| Crystal | Symmetry | Functional | Average volume per atom [A^3/atom] | measured |
|---|---|---|---|---|
| Pb2(BO3)Br | P321, no. 150 | DFT (r2SCAN) | 20.9 | - |
| SrAlSiN3 | P21 | DFT (r2SCAN) | 12.2 | - |
| Ba2ZnIrO6 | Fm-3m, no. 225 | DFT (r2SCAN) | 13.3 | - |
| GeAs2Se4 | R-3m | r²SCAN+rVV10 | 22.7 | - |
| BiSc2MoO8 | Cmmm | DFT (r2SCAN) | 12.4 | - |
| CsSmCdSe3 | Cmcm, no. 63 | r²SCAN+rVV10 | 31.8 | volume 31.66 Å³/atom (153 K, diffraction) |
| Ba3ZrRu2O9 | P63/mmc, no. 194 | DFT (r2SCAN) | 13.9 | volume 13.76 Å³/atom (diffraction) |
| Ca3Fe2O5Cl2 | I4/mmm | r²SCAN+U+rVV10 | 14.2 | - |
| BAsO3 | P21/c | r²SCAN+rVV10 | 12.5 | - |
| MnVO4 | Imma, no. 74 | r²SCAN+U | 10.6 | - |
| TlAs2O6 | P-31m, no. 162 | DFT (r2SCAN) | 12.7 | - |
| Ca3NbO6 | R-3 | DFT (r2SCAN) | 14.3 | - |
| CaMgCoF6 | P-31c | r²SCAN+U | 12.8 | - |
| Ba3CaGe2O6 | P-3m1 | DFT (r2SCAN) | 17.8 | - |
| MgMnTi2O6 | R3 | r²SCAN+U | 10.6 | - |
| Rb2Pb(SeO4)2 | R-3m | DFT (r2SCAN) | 16.3 | - |
| h-BN | P63/mmc, no. 194 | r²SCAN+rVV10 | 8.9 | volume 9.04 Å³/atom (diffraction) |
| Sb3O4Cl | P2/c, no. 13 | DFT (r2SCAN) | 18.3 | - |
| Na2Ge3P3 | C2/m | DFT (r2SCAN) | 22.6 | - |
| La2NiAlO6 | C2/m, no. 12 | r²SCAN+U | 11.2 | - |
| zircon-type YbVO4 | - | DFT (r2SCAN) | 12.9 | volume 12.87 Å³/atom (diffraction) |
| AgMn2InTe4 | I-42m, no. 121 | r²SCAN+rVV10 | 32.0 | - |
| Sr3IrO6 | R-3, no. 148 | DFT (r2SCAN) | 15.9 | - |
| Sr2CrNbO6 | Fm-3m | r²SCAN+U | 12.3 | - |